## SrCaCu2F8 (I-4), at 300 K
r2SCAN results
median free path of the heat carriers: 13 nm
median v_g of heat-carrying phonons: 2.4 km s⁻¹
thermal-conductivity-weighted median phonon lifetime: 4.0 ps

## Sr6Se5S (C2/m, No. 12), inner-shell 3d5/2 electrons of Se atoms
HSE06 results
core-electron binding energy (CEBE) measured from the VB top: 51.61 eV

## Ag2HgGeSe3S (Cm, No. 8)
r²SCAN + SOC results
remark: The undoped crystal's own electrons and holes change the coefficient by 10 μV/K or more up to 10¹⁹ per cm³ at 600 K and up to 10²⁰ at 900 K, and the second set's often at heavier doping and lower temperature too. Those values, of which some even have their sign reversed, hang on the gap, and on giving electrons and holes the same relaxation time. r2SCAN usually makes a gap too narrow. HSE06 gives these bands a gap of 0.82 eV
intrinsic conductivity normalised by the relaxation time τ at 300 K: 0.0029 ×10¹⁸ per Ω m s
intrinsic conductivity normalised by the relaxation time τ at 600 K: 0.19 ×10¹⁸ per Ω m s
intrinsic conductivity normalised by the relaxation time τ at 900 K: 0.93 ×10¹⁸ per Ω m s

## Pt5InSi (P4/mmm, No. 123)
r2SCAN results
ω_p: 4.6 eV
root-mean-square Fermi velocity: 0.54 ×10⁶ m/s
N(E_F) for both spins: 0.44 per eV per atom
electron–phonon coupling constant λ: 0.30
transport e-ph coupling strength (λ_tr): 0.31
phonon energy at which the cumulative transport electron-phonon coupling reaches half its total: 10 meV

## Sb2OTe2 (C2/m, No. 12)
HSE06 + SOC results
intrinsic thermopower at 300 K: -235 μV/K
intrinsic thermopower at 600 K: -156 μV/K
intrinsic thermopower at 900 K: -130 μV/K

## La3YS6 (R-3, No. 148), T/K = 600
r²SCAN+rVV10 results
median free path of the heat carriers: 35 nm
median v_g of heat-carrying phonons: 2.1 km s⁻¹
thermal-conductivity-weighted median phonon lifetime: 16 ps

## BaPtGe (P213)
r2SCAN results
frequency of the highest phonon mode: 232 cm⁻¹
average phonon frequency: 118 cm⁻¹
T_D derived from the average phonon frequency: 226 K
widest phononic band gap: 84 cm⁻¹
E_ZPE: 22.0 meV per atom
constant-volume specific heat capacity at 298 K: 0.179 J/(g K)

## MgInGaTe4 (I-4, No. 82), T/K = 600
r²SCAN+rVV10 results
phonon frequency at 50% of cumulative κ_lat (grain size 100 nm): 33 cm⁻¹
phonon frequency at 90% of cumulative κ_lat (grain size 100 nm): 66 cm⁻¹

## MgAlO(PO4) (P2_1/c, No. 14), holes
r²SCAN + SOC results
remark: The holes are so heavy that they may hop rather than move in bands, which the calculation assumes
Seebeck coefficient S at T = 900 K and doping concentration 1e+18 cm⁻³: 842 μV/K
Seebeck coefficient S at T = 900 K and doping concentration 1e+19 cm⁻³: 644 μV/K
Seebeck coefficient S at T = 900 K and doping concentration 1e+20 cm⁻³: 445 μV/K
Seebeck coefficient S at T = 900 K and doping concentration 1e+21 cm⁻³: 248 μV/K

## NaNbO3 (R3c, No. 161), electron transport
r²SCAN + SOC results
Seebeck coefficient S at T = 900 K and doping concentration 1e+18 cm⁻³: -805 μV/K
Seebeck coefficient S at T = 900 K and doping concentration 1e+19 cm⁻³: -607 μV/K
Seebeck coefficient S at T = 900 K and doping concentration 1e+20 cm⁻³: -410 μV/K
Seebeck coefficient S at T = 900 K and doping concentration 1e+21 cm⁻³: -220 μV/K

## CaY2MoO6 (P1, No. 1)
r²SCAN+U and HSE06 results
remark: signs depend on the cell's orientation
piezo constant e21: 0.12 C/m2
piezo constant e22: 0.16 C/m2
piezo constant e23: 0.13 C/m2
piezo constant e24: -0.06 C/m2
piezo constant e25: 0.05 C/m2
piezo constant e26: 0.20 C/m2

## tetragonal LiBO2, T/K = 300
r2SCAN results
upper cut-off frequency enclosing 50% of the integrated spectral thermal conductivity κ(ω): 138 cm⁻¹
upper cut-off frequency enclosing 90% of the integrated spectral thermal conductivity κ(ω): 344 cm⁻¹

## Al2BiSb (I-42d, No. 122)
r²SCAN and r²SCAN+rVV10 results
remark: signs depend on the cell's orientation
electro-optic coefficient r41: 2.06 pm/V
electro-optic coefficient r63: 2.00 pm/V

## Ca2PtGe3 (P6/mmm)
r2SCAN results
maximum phonon energy: 33 meV

## AgGeSbO5 (C2/c)
r²SCAN + SOC results
remark: The undoped crystal's own electrons and holes change the coefficient by 10 μV/K or more up to 10¹⁸ per cm³ at 600 K and up to 10²⁰ at 900 K, and the second set's often at heavier doping and lower temperature too. Those values, of which some even have their sign reversed, hang on the gap, and on giving electrons and holes the same relaxation time. r2SCAN usually makes a gap too narrow. HSE06 gives these bands a gap of 2.05 eV; The holes are so heavy that they may hop rather than move in bands, which the calculation assumes
intrinsic thermopower at 600 K: -646 μV/K
intrinsic thermopower at 900 K: -434 μV/K

## TaSiAs (P4/nmm, No. 129)
r²SCAN + SOC results
remark: The undoped crystal's own electrons and holes change the coefficient by 10 μV/K or more up to 10²¹ per cm³ at 300 K, up to 10²¹ at 600 K and up to 10²¹ at 900 K, and the second set's often at heavier doping and lower temperature too. Those values hang on the overlap, and on giving electrons and holes the same relaxation time. r2SCAN can close a real gap. HSE06 gives these bands no gap
undoped conductivity σ along lattice vector a divided by scattering time τ at 300 K: 96 ×10¹⁸ per Ω m s
undoped conductivity σ along lattice vector a divided by scattering time τ at 600 K: 110 ×10¹⁸ per Ω m s
undoped conductivity σ along lattice vector a divided by scattering time τ at 900 K: 120 ×10¹⁸ per Ω m s
σ_cc/τ at zero doping and T = 300 K: 110 ×10¹⁸ per Ω m s
σ_cc/τ at zero doping and T = 600 K: 120 ×10¹⁸ per Ω m s
σ_cc/τ at zero doping and T = 900 K: 120 ×10¹⁸ per Ω m s

## Mg2ZnWN4 (I-42m, No. 121), T/K = 600
r2SCAN results
phonon frequency at 50% of cumulative κ_lat (grain size 100 nm): 91 cm⁻¹
phonon frequency at 90% of cumulative κ_lat (grain size 100 nm): 239 cm⁻¹

## tialite (Al2TiO5), holes
HSE06 + SOC results
Seebeck coefficient S at T = 300 K and doping concentration 1e+18 cm⁻³: 515 μV/K
Seebeck coefficient S at T = 300 K and doping concentration 1e+19 cm⁻³: 319 μV/K
Seebeck coefficient S at T = 300 K and doping concentration 1e+20 cm⁻³: 142 μV/K
Seebeck coefficient S at T = 300 K and doping concentration 1e+21 cm⁻³: 61 μV/K

## Ti2NbC (C2/m, No. 12)
r2SCAN results
per-axis rms displacement of Ti atoms from equilibrium at 0 K: 0.039 angstrom
per-axis rms displacement of Nb atoms from equilibrium at 0 K: 0.041 angstrom
per-axis rms displacement of C atoms from equilibrium at 0 K: 0.052 angstrom

## Ca2Sb2O2Se3 (C2/m, No. 12)
r²SCAN + SOC results
remark: The undoped crystal's own electrons and holes change the coefficient by 10 μV/K or more up to 10¹⁸ per cm³ at 600 K and up to 10¹⁹ at 900 K, and the second set's often at heavier doping and lower temperature too. Those values hang on the gap, and on giving electrons and holes the same relaxation time. r2SCAN usually makes a gap too narrow. HSE06 gives these bands a gap of 0.63 eV
thermopower S (undoped, best-conducting direction, 300 K): 67 μV/K
thermopower S (undoped, best-conducting direction, 600 K): -8 μV/K
thermopower S (undoped, best-conducting direction, 900 K): -30 μV/K
undoped Seebeck coefficient along the second-best conducting direction at 300 K: -16 μV/K
undoped Seebeck coefficient along the second-best conducting direction at 600 K: 3 μV/K
undoped Seebeck coefficient along the second-best conducting direction at 900 K: 11 μV/K

## Bi2TeSe2 (R3m)
r²SCAN+rVV10 results
average volume per atom: 31.0 Å^3/atom
expt.: Bi2TeSe2 (R-3m): volume = 29.43 Å³/atom (diffraction)

## orthorhombic MgSnN2, electron transport
r²SCAN + SOC results
maximum power factor divided by relaxation time at 300 K: 1.7 ×10¹⁰ W/(m K² s)
maximum power factor divided by relaxation time at 600 K: 4.7 ×10¹⁰ W/(m K² s)
maximum power factor divided by relaxation time at 900 K: 8.5 ×10¹⁰ W/(m K² s)

## Sr2Mn(BO3)2 (C2/m), at 300 K
r²SCAN+U results
upper cut-off frequency enclosing 50% of the integrated spectral thermal conductivity κ(ω): 69 cm⁻¹
upper cut-off frequency enclosing 90% of the integrated spectral thermal conductivity κ(ω): 225 cm⁻¹

## BiS2 (C2/m, No. 12), electron transport
HSE06 + SOC results
Seebeck coefficient S at T = 600 K and doping concentration 1e+18 cm⁻³: -555 μV/K
Seebeck coefficient S at T = 600 K and doping concentration 1e+19 cm⁻³: -361 μV/K
Seebeck coefficient S at T = 600 K and doping concentration 1e+20 cm⁻³: -196 μV/K
Seebeck coefficient S at T = 600 K and doping concentration 1e+21 cm⁻³: -79 μV/K